r²SCAN+D3(BJ)-ATM run on C10H8N2S2 in P21/c, at 4 GPa (remark: doubtful) finished: CBM effective mass = 1.07 m_e
PBEsol run on HfZr3Sb2P2 in P3m1 finished: mean density of states in a window of roughly ±0.2 eV centred on EF = 0.234 states/eV per atom, GH = 72.80 GPa, Hill-averaged Young's modulus = 183.2 GPa, elastic stiffness c11 = 186.7 GPa, elastic stiffness c12 = 82.96 GPa, elastic stiffness c13 = 98.71 GPa
PET-OMat-S (machine-learned potential) run on BaRhPb3 in I4mm finished: GH = 18.56 GPa, Hill-averaged Young's modulus = 49.54 GPa, elastic stiffness c11 = 82.97 GPa, elastic stiffness c12 = 27.94 GPa, elastic stiffness c13 = 39.80 GPa, elastic stiffness c33 = 68.73 GPa
RPA@PBEsol run on CrSi2 (chromium disilicide) in P4/mmm (remark: not the ground state; doubtful: it includes the strain energy of another functional's geometry) finished: formation energy from the elements = -0.06 eV per atom [experimental value: CrSi2 (P6222): formation enthalpy = -83.7 kJ/mol, or -0.289 eV/atom (298 K, Knudsen effusion mass spectrometry)]
PET-OMat-S (machine-learned potential) run on cubic perovskite lanthanum aluminum oxide (remark: without LO-TO splitting) finished: highest phonon wavenumber at q = 0 (without LO–TO splitting) = 645 cm^-1
PBEsol+SOC run on ScRuIn5 in P4/mmm finished: mean density of states in a window of roughly ±0.2 eV centred on EF = 0.438 states/eV per atom
HSE06 run on Ca2CdPBi in Cmc21 finished: unit-cell parameter a = 4.429 Å, cell length b = 17.55 Å, cell length c = 7.003 Å, density = 5.279 g/cm³, average distance from each atom to its closest neighbor = 2.870 Å, minimum distance from Cd to its nearest neighbors = 2.681 Å
GW (G₀W₀@PBE) run on wurtzite MgS in P63mc finished: calculated band-gap energy = 5.11 eV
PET-OMat-S (machine-learned potential) run on LuAu2 in P6/mmm, +3.6% uniaxial strain along [0001] finished: elastic strain energy = 7.113 meV/atom, longitudinal stress in uniaxial tension (+) or compression (−) = 2.960 GPa
PBEsol run on Zn4NiMnGa2 in P4/mmm (remark: not the ground state) finished: elastic stiffness c44 = 45.88 GPa, maximum local spin moment = 3.274 Bohr magnetons
DD-RSH-CAM run on LiMgFeO3 in Imm2 finished: maximum local spin moment = 4.369 Bohr magnetons
PBEsol run on Hg4CdS3Se2 in R3m finished: mean atomic volume = 21.3 Å3/atom
PET-OMat-S (machine-learned potential) run on HgCdSeTe in P-4m2 (remark: without LO-TO splitting) finished: highest phonon wavenumber at q = 0 (without LO–TO splitting) = 159 cm^-1
MACE-MPA-0 (machine-learned potential) run on Pt3Si4 in C2/m finished: minimum optical phonon frequency ω_min at the Γ point (imaginary modes negative) = 37.64 cm^-1
TASK run on MgTe in P42/mnm, -1% uniaxial strain along [100] finished: median energy of optical excitations = 7.209 eV
HSE06 run on Al2Te3 (dialuminum tritelluride) in I41md, +3.6% uniaxial strain along [110], other dimensions held finished: calculated minimum direct band gap = 2.617 eV, elastic strain energy = 4.904 meV/atom, longitudinal stress in uniaxial tension (+) or compression (−) = 1.260 GPa [experimental value: unstrained Al2Te3 (hexagonal, P63mc): band gap = 2.3 eV]
HSE06 run on Hg2Sn2Se3Te in Amm2 finished: mean density of states in a window of roughly ±0.2 eV centred on EF = 0.308 states/eV per atom
PET-OMat-S (machine-learned potential) run on Mg3La3RuPd2 in P-62m finished: minimum optical phonon frequency ω_min at the Γ point (imaginary modes negative) = 75.50 cm^-1
r2SCAN run on MnIrNiAl in Pmmm (remark: doubtful: it relaxed to a cell whose proportions differ from the given one's by over 8%) finished: mean density of states in a window of roughly ±0.2 eV centred on EF = 0.311 states/eV per atom, average band velocity magnitude at EF = 5.063 10⁵ m/s, spin polarization near EF = 22.06 %, maximum local spin moment = 3.777 Bohr magnetons
PBEsol run on SrCaN4 in C2, at 2 GPa finished: mean atomic volume = 13.3 Å3/atom
SevenNet-0 (machine-learned potential) run on Eu2Zn7Al in P-4m2 finished: mean atomic volume = 19.7 Å3/atom
GLLB-SC run on KTlO in C2/m, +1.6% uniaxial strain along [100], other dimensions held finished: CBM effective mass = 0.50 m_e
rVV10 run on C46H44N6O2 in P-1 finished: mean atomic volume = 9.1 Å3/atom [experimental value: volume = 9.35 Å³/atom (100 K, diffraction)]
r2SCAN run on YAl2 in Fd-3m finished: mean density of states in a window of roughly ±0.2 eV centred on EF = 0.573 states/eV per atom